Simulation summary

Formula  Space group  lab value  Theory  Remark  Result
Ra₄PbS₅  I4, tetragonal  -  HSE06  -  calculated minimum vertical gap between the valence and conduction bands 3.44 eV; calculated energy gap including spin-orbit interaction 3.06 eV; calculated spin-orbit-corrected direct band-gap energy 3.07 eV
SrSiN₂  P2₁/c, monoclinic  optical gap = 4.2 eV (roughly, at an unstated temperature), band gap = 4.2 eV (powder, diffuse reflectance)  HSE06  -  calculated minimum vertical gap between the valence and conduction bands 4.22 eV; calculated energy gap including spin-orbit interaction 4.08 eV
K₂AgUSe₄  P2/m, monoclinic  -  HSE06  -  calculated minimum vertical gap between the valence and conduction bands 0.68 eV
ZrNbO₄  Cmmm, orthorhombic  -  HSE06  -  calculated minimum vertical gap between the valence and conduction bands 1.59 eV
Rb₂CeCu₂Se₄  C2/m, monoclinic  -  HSE06  -  calculated minimum vertical gap between the valence and conduction bands 1.33 eV; calculated energy gap including spin-orbit interaction 0.98 eV; calculated spin-orbit-corrected direct band-gap energy 1.21 eV
Cr₂VS₄  Cm, monoclinic  -  HSE06  -  calculated minimum vertical gap between the valence and conduction bands 1.21 eV
C₉H₁₀Cl₂CuN₂  P-1, triclinic  -  HSE06  -  calculated minimum vertical gap between the valence and conduction bands 3.12 eV
C5H5O3N  P-1  -  HSE06  -  calculated minimum vertical gap between the valence and conduction bands 4.70 eV; calculated energy gap including spin-orbit interaction 4.56 eV
CsSm2Ag3Te5  Cmcm  -  HSE06  4f levels left out  calculated minimum vertical gap between the valence and conduction bands 1.72 eV; calculated energy gap including spin-orbit interaction 1.37 eV; calculated spin-orbit-corrected direct band-gap energy 1.53 eV
NaAg2PS4  I-42m  -  HSE06  -  calculated minimum vertical gap between the valence and conduction bands 3.20 eV; calculated energy gap including spin-orbit interaction 2.73 eV
AuPuI₆  P-1, triclinic  -  HSE06  -  calculated minimum vertical gap between the valence and conduction bands 1.15 eV
Na₃UGe₂Se₆  C2/m, monoclinic  -  HSE06  -  calculated minimum vertical gap between the valence and conduction bands 1.56 eV
Rb₂KCrH₆  Fm-3m, cubic  -  HSE06  -  calculated minimum vertical gap between the valence and conduction bands 5.12 eV
Na₃ErSc₂Se₆  C2/m, monoclinic  -  HSE06  4f levels left out  calculated minimum vertical gap between the valence and conduction bands 2.98 eV
KNa2PuO5  Immm  -  HSE06  -  calculated minimum vertical gap between the valence and conduction bands 3.35 eV
infinite-layer CaCuO₂  -  -  HSE06  -  calculated minimum vertical gap between the valence and conduction bands 3.08 eV
Li₂Tl₂NpTe₄  C2/m, monoclinic  -  HSE06  -  calculated minimum vertical gap between the valence and conduction bands 1.48 eV
NaCdSb  Pnma, orthorhombic  -  HSE06  -  calculated minimum vertical gap between the valence and conduction bands 0.62 eV; calculated energy gap including spin-orbit interaction 0.42 eV; calculated spin-orbit-corrected direct band-gap energy 0.42 eV
SrCu(OH)₄·H₂O  P2/c, monoclinic  -  r2SCAN+U  -  calculated minimum vertical gap between the valence and conduction bands 3.35 eV
C₄H₅NO₃  P2₁2₁2₁, orthorhombic  -  HSE06  -  calculated minimum vertical gap between the valence and conduction bands 5.82 eV; calculated energy gap including spin-orbit interaction 5.82 eV
Na₂TlSbBr₆  R3, rhombohedral  -  HSE06  -  calculated minimum vertical gap between the valence and conduction bands 3.30 eV; calculated energy gap including spin-orbit interaction 2.84 eV; calculated spin-orbit-corrected direct band-gap energy 2.86 eV
CuMoO₄  P-1, triclinic  -  HSE06  -  calculated minimum vertical gap between the valence and conduction bands 3.54 eV
GeOF₂  P2₁, monoclinic  -  HSE06  -  calculated minimum vertical gap between the valence and conduction bands 6.47 eV; calculated energy gap including spin-orbit interaction 6.32 eV
PbRhTeO₆  P-31c, trigonal  -  HSE06  -  calculated minimum vertical gap between the valence and conduction bands 1.34 eV
Cs2ZnFe(CN)6  Fm-3m  -  HSE06  -  calculated minimum vertical gap between the valence and conduction bands 6.16 eV; calculated energy gap including spin-orbit interaction 5.92 eV
Cu2PtCl6  R-3  -  HSE06  -  calculated minimum vertical gap between the valence and conduction bands 2.09 eV; calculated energy gap including spin-orbit interaction 1.95 eV; calculated spin-orbit-corrected direct band-gap energy 2.12 eV
CuFe₂Rh₃S₈  R3m, rhombohedral  -  HSE06  -  calculated minimum vertical gap between the valence and conduction bands 1.08 eV
TlCd₂InF₈  P2/m, monoclinic  -  HSE06  -  calculated minimum vertical gap between the valence and conduction bands 4.08 eV; calculated energy gap including spin-orbit interaction 3.28 eV; calculated spin-orbit-corrected direct band-gap energy 4.06 eV
C19H15N3  P-1  -  HSE06  -  calculated minimum vertical gap between the valence and conduction bands 3.79 eV; calculated energy gap including spin-orbit interaction 3.75 eV
Ca3Mn2Si3O12  I41/a  -  HSE06  -  calculated minimum vertical gap between the valence and conduction bands 2.97 eV
CaVO(AsO4)  P21  -  HSE06  -  calculated minimum vertical gap between the valence and conduction bands 2.33 eV
K₃Sn₅Cl₃F₁₀  Cmcm, orthorhombic  -  HSE06  -  calculated minimum vertical gap between the valence and conduction bands 4.01 eV; calculated energy gap including spin-orbit interaction 3.97 eV; calculated spin-orbit-corrected direct band-gap energy 3.99 eV